First-principles data

PBE+D4 predicts that Cd2SeTe (P-4m2, no. 115) has a V/N of 31.5 Å3/atom.
PET-OMat-S (machine-learned potential) gives W2MoSi6 (C2/m, no. 12) (under uniaxial strain of +1.5% in the [100] direction) a V/N of 13.8 Å3/atom.
PET-OMAD-S (machine-learned potential) predicts that AgO (P4_2/mmc, no. 131) has a V/N of 14.2 Å3/atom. In experiments on AgO (C2/c), the volume is 13.33 Å³/atom (diffraction).
PBE predicts that a sheet of Pt4Tl2Bi3Cl3 (remark: doubtful) has a CBM depth below vacuum of 3.69 eV.
PET-OMat-S (machine-learned potential) predicts that Co2Ni2SiGe (Pm, no. 6) (under uniaxial strain of +1.5% in the [001] direction) has a strain energy per atom of 1.584 meV/atom and an applied uniaxial stress (σ > 0 for tension) of 2.890 GPa.
r2SCAN predicts that BaGaGeH (P3m1, no. 156) ((11-20) plane strained biaxially by +3%) (remark: without LO-TO splitting) has a highest-frequency Γ mode without LO–TO splitting of 1137 1/cm.
PBE predicts that BaSrMn2O6 (P-6m2) has a magnetic moment of 0.60 μB/atom.
PBE0 gives zinc blende CdTe (F-43m, no. 216) a calculated E_gap of 2.07 eV. When it is measured, the band gap is 1.4 eV (p-type electrode).
PBEsol gives Y4Sc3InN8 (P2/m) (-2% uniaxial strain along [001]) a calculated lowest direct band-gap energy E_dir of 0.286 eV.
rev-vdW-DF2 gives WMoSeSTe2 (P3m1) (+1.6% uniaxial strain along [11-20]) an average lateral strain of -0.307 %.
revPBE predicts that KBiTi2O6 (Fm-3m, no. 225) (external pressure of 6 GPa) has a calculated lowest direct band-gap energy E_dir of 1.796 eV. As measured, K0.5Bi0.5TiO3 (alloy, P4mm) at ambient pressure has an optical gap of 3.01 eV (ceramic, direct-gap Tauc plot, UV-visible Tauc plot).
PBE gives Li4PbSe2I2 (P4/mmm, no. 123) (under uniaxial strain of +1.2% in the [100] direction) a V/N of 28.4 Å3/atom.
SCAN predicts that AuGaTe2 (R-3m, no. 166) has a V/N of 23.6 Å3/atom.
rev-vdW-DF2 gives high quartz (SiO2) a calculated lowest direct band-gap energy E_dir of 6.871 eV. As measured, SiO2 (P42/mnm) has an optical gap of 8.75 eV (single crystal, 290 K, optical absorption threshold).
AM05 gives HfMn (Pm-3m, no. 221) a D(E) averaged from about 0.2 eV below to about 0.2 eV above EF of 1.226 states/eV per atom, an average electron speed at the Fermi level of 3.520 10⁵ m/s, a spin polarization ratio near the Fermi energy of -63.11 % and a largest on-site spin moment of 0.847 μ_B.
MACE-MPA-0 (machine-learned potential) gives SrBaHfSnO6 (P4/mmm, no. 123) a formation energy of -2.93 eV atom⁻¹.